CaNi2AlSi [I-4m2] / AM05 (remark: doubtful: it includes the strain energy of another functional's geometry) / formation energy per atom -0.43 eV/atom
ordered HgSe0.2Te0.8 [I-4m2] / DFT-PBEsol / cell volume per atom 33.4 Å3/atom
ordered Ga0.4Al0.6As [Cm] / DFT-PBEsol / harmonic mean of the directional hole effective masses 0.172 m0
lead titanium tin oxide (PbTi2SnO6) [Amm2], -0.5% uniaxial deformation along [100] / DFT-PBEsol / harmonic mean of the directional hole effective masses 0.517 m0 / strain energy 0.077 meV atom⁻¹ / uniaxial tensile stress (negative in compression) -0.571 GPa
nickel manganese antimonide (Ni2MnSb) [P4_2/mmc] / PET-OMat-S (machine-learned potential) / formation energy per atom 0.00 eV/atom
intermetallic Zr2IrCo [R-3m] / BEEF-vdW / magnetic moment 0.00 μ_B/atom
cesium manganese iodide (Cs2MnI6) [Fm-3m] / SevenNet-l3i5 (machine-learned potential) (remark: without LO-TO splitting) / top zone-centre optical mode 182 cm⁻¹
mercury lead manganese telluride (HgPbMn2Te4) [C2/m], lattice fixed to that of HgPbZn2Te4 / DFT-r2SCAN / average nearest-neighbor distance 2.927 Å / average distance from the Mn site to its 6 nearest neighbors 2.877 Å
cristobalite-type GeO2 [P4_12_12] / DFT-r2SCAN / cell volume per atom 14.7 Å3/atom; vs observed: GeO2 (P42/mnm): volume 9.22 Å³/atom (diffraction)
SiO2 [Ia-3d], -1.5% (111) biaxial strain / DFT-PBEsol (remark: without LO-TO splitting) / top zone-centre optical mode 1206 cm⁻¹; vs observed: unstrained SiO2 (rutile (stishovite), P42/mnm): highest zone-centre phonon 967 cm⁻¹ (Raman scattering)
intermetallic Ti5RuFe4 [P4/mmm], +1.6% uniaxial deformation along [110] / SevenNet-0 (machine-learned potential) / strain energy 0.790 meV atom⁻¹ / uniaxial tensile stress (negative in compression) 1.143 GPa
SrMgZnSi2 [I-4] / MS2 (remark: doubtful: it includes the strain energy of another functional's geometry) / energy relative to the I-4m2 ordering 2.352 meV atom⁻¹